First-principles data

- Cr2Co2C in R-3m: DFT (PBEsol) formation energy 0.1 eV/atom
- WPd3Cu2 in P4/mmm, +2% biaxial strain in the (001) plane: DFT (PBEsol) density of states within about 0.2 eV of the Fermi level 0.545 states/eV per atom, energy relative to the unstrained cell 5.236 meV/atom, mean in-plane stress, positive in tension 2.893 GPa
- RuAgCo in P3m1: DFT (PBEsol) density 10.90 g/cm³, mean distance to the nearest neighbour 2.600 Å, lattice constant a 2.682 Å, lattice constant c 13.10 Å, mean distance from the Ag site to its 12 nearest neighbours 2.717 Å
- hexagonal PbPd2 in P63/mmc, (0001)-plane biaxial strain: +2%: r2SCAN meta-GGA lattice constant a 4.753 Å, lattice constant c 5.672 Å, density 12.57 g/cm³, mean distance to the nearest neighbour 2.775 Å, shortest distance from Pd to its first shell of neighbours 2.744 Å, longest distance from Pd to its first shell of neighbours 3.089 Å
- triclinic SnAg2BaSe3Te in P1, (001)-plane biaxial strain: -1%: DFT (PBEsol) (remark: doubtful: the gap is so narrow that the bands may be crossed or inverted) calculated smallest direct gap 0.105 eV
- cubic perovskite SrSiO3, (001)-plane biaxial strain: -0.5%: r2SCAN0 calculated smallest direct gap 7.088 eV, energy relative to the unstrained cell 0.686 meV/atom, mean in-plane stress, positive in tension -2.006 GPa
- orthorhombic Zr2TiC2 in Immm, (001)-plane biaxial strain: +1%: r2SCAN meta-GGA longest distance from Ti to its first shell of neighbours 2.225 Å, strain normal to the (001) plane -0.401 %
- chalcopyrite AlAgSe2 in I-42d, -1.6% uniaxial deformation along [110]: PET-OMat-S (machine-learned potential) energy relative to the unstrained cell 1.026 meV/atom, uniaxial stress, positive in tension -0.851 GPa
- trigonal Ni2Ir7 in P-31m, lattice fixed to that of Co7Ni2: MACE-MPA-0 (machine-learned potential) elastic constant C44 333.8 GPa, Poisson's ratio (Hill average) 0.341, longitudinal speed of sound in a polycrystal 8.006 km/s, transverse speed of sound in a polycrystal 3.933 km/s, elastic Debye temperature 592.4 K
- orthorhombic Pb3SnIn2Fe6 in Imm2, under 6 GPa pressure: HSE12 (remark: not the ground state) net magnetic moment 1.4 μB/atom
- TlVBr6 in F-43m: HSE06 hybrid DFT formation energy -0.8 eV/atom
- triclinic Ag2SrGeS2Se2 in P1, P1 ordered phase, 56% dissimilar pairs: PET-OMAD-S (machine-learned potential) volume 23 Å³/atom
- tetragonal Sn2Cu4Sr in I4/mcm, (001)-plane biaxial strain: +1.2%: HSE06 hybrid DFT volume 19 Å³/atom
- 4H hexagonal Ag, -1% uniaxial deformation along [0001]: revTPSS density of states within about 0.2 eV of the Fermi level 0.270 states/eV per atom, mean Fermi velocity 13.63 10⁵ m/s
- triclinic C16H30Si2 in P-1, under 1.5 GPa pressure: HSE06+D3(BJ) calculated smallest direct gap 4.873 eV, hole mass (harmonic mean over directions) 2.584 m_e
- rhombohedral B7PAs2Sb4 in R3m: PET-OMAD-S (machine-learned potential) volume 16 Å³/atom
- FeSi-type CrGe, under 3 GPa pressure: r2SCAN meta-GGA density of states within about 0.2 eV of the Fermi level 0.581 states/eV per atom, spin polarisation near the Fermi level -20.91 %, largest spin moment on one atom 2.022 μB
- rhombohedral GaRhRuMn in R3m, under 12 GPa pressure: MACE-MPA-0 (machine-learned potential) volume 13 Å³/atom
- Mn2CoAl in F-43m, +1.5% biaxial strain in the (110) plane: DFT (PBEsol) (remark: doubtful) volume 11 Å³/atom
- trigonal Al2CrZr3C2 in P3m1: AM05 density of states within about 0.2 eV of the Fermi level 0.495 states/eV per atom, spin polarisation near the Fermi level 0.41 %, largest spin moment on one atom 1.147 μB
- MgAl2O4 in Cmcm: r2SCAN meta-GGA volume 8 Å³/atom; vs experiment: MgAl2O4 (Fd-3m): volume = 9.87 Å³/atom (diffraction)
- hexagonal SnAl2Mn in P63/mmc: PBEsol+DMFT largest lasting moment of a d shell in the paramagnet 0.645 μB, largest instantaneous moment of a d shell 2.042 μB, mass enhancement of the quasiparticles 1.530
- tetragonal Ga2Zr2Fe in P4/mbm, lattice fixed to that of FeTi2Ga2: PBEsol+DMFT largest lasting moment of a d shell in the paramagnet 0.726 μB, largest instantaneous moment of a d shell 1.924 μB, mass enhancement of the quasiparticles 1.787
- monoclinic C6F6 in P21/c: r2SCAN+D3(BJ) hole mass (harmonic mean over directions) 3.922 m_e